DFT results

## rock-salt ZnO (space group Fm-3m), -0.8% biaxial strain in the (001) plane
GLLB-SC results
electron effective mass m*: 0.23 m_e
observed: unstrained ZnO (P63mc): electron mass = 0.28 m_e (density-of-states)

## WTi₃O₈ (space group C2/m, no. 12)
PET-OMat-S (machine-learned potential) results
G_H: 83.40 GPa
Hill Young's modulus E_H: 221.0 GPa
Poisson's ratio (Voigt–Reuss–Hill average): 0.325
polycrystalline P-wave velocity: 7.533 km s⁻¹
v_t (polycrystal): 3.836 km s⁻¹
Θ_D (elastic): 573.4 K

## zinc-blende gallium(III) nitride (space group F4̄3m, no. 216)
DFT (PBE) results
atomic volume: 11.9 Å3/atom
observed: GaN (P63mc): volume = 11.52 Å³/atom (diffraction)

## rock-salt lanthanum monosulphide (space group Fm3̄m, no. 225)
WC results
E_form: -2.25 eV per atom
observed: formation enthalpy = -456 kJ/mol (298 K)

## Hg₄S₂TeSe (space group P4̄m2, no. 115), (110) plane strained biaxially by +1.2%
DFT (PBEsol) results
strain energy: 0.890 meV per atom
mean in-plane stress σ_∥ (positive = tensile): 0.442 GPa

## Mn₃Au₃O₈ (space group R32, no. 155)
DFT (PBEsol) results
E_form: -0.78 eV per atom

## AuAg₂Cu₂In₇ (space group P2, no. 3), P = 4 GPa
PET-OMAD-S (machine-learned potential) results
atomic volume: 19.0 Å3/atom

## Pb₂HfTiO₆ (space group P4mm, no. 99)
DFT (PBEsol) results
Θ_D (elastic): 333.3 K